Calculated properties

r²SCAN run on cubic Ti3TaN [Pm-3m, cubic] finished: bulk modulus = 188 GPa
r²SCAN run on orthorhombic TlCu2Se2S [Cmc21, orthorhombic], (010) surface plane finished: surface energy = 0.36 J/m²
HSE06 run on stetindite (CeSiO4) finished: volume = 12.5 Å³ per atom; vs experimental value: volume = 12.49 Å³/atom (diffraction)
G0W0@r²SCAN (with r²SCAN's spin-orbit coupling added) run on monoclinic Ag3Ga(PO4)2 [C2/m, monoclinic] finished: calculated least direct gap by G0W0 with spin-orbit coupling = 3.91 eV, calculated excess of the least direct gap over the band gap by G0W0 with spin-orbit coupling = 0.19 eV
r²SCAN run on CrVS3 [R-3] finished: formation energy = -1.10 eV per atom
r²SCAN run on orthorhombic Sr3InP3 [Pnma, orthorhombic] finished: magnetic moment = 0.00 μB per atom
r²SCAN run on rhombohedral Lu2FeAl3 [R-3m, rhombohedral], (21-31) surface plane finished: work function = 3.57 eV
r²SCAN+rVV10 run on tetragonal PtO [P42/mmc, tetragonal], (110) surface plane finished: work function = 6.23 eV
r²SCAN+rVV10 run on Zr2N2S [P63/mmc] finished: bulk modulus = 175 GPa
r²SCAN run on ω-Zr [P6/mmm, hexagonal], (20-21) surface plane finished: work function = 3.19 eV; vs experimental value: Zr (phase not stated): work function = 4.13 eV (Richardson constant, A0 = 330 A/cm2K2, thermionic emission)
the relaxation of a second structure type (r²SCAN) run on fluorite-type PtAl2 [Fm-3m, cubic] finished: calculated change of the functional's gap to the rutile form = 0.00 eV, change of volume to the rutile form = 16.7 %
r²SCAN run on D022 TiAl3 finished: density = 3.42 g/cm³, energy above competing phases = 9 meV/atom, cohesive energy = 4.30 eV/atom, states at Fermi level = 0.39 per eV per atom; vs experimental value: density = 3.35 g/cm³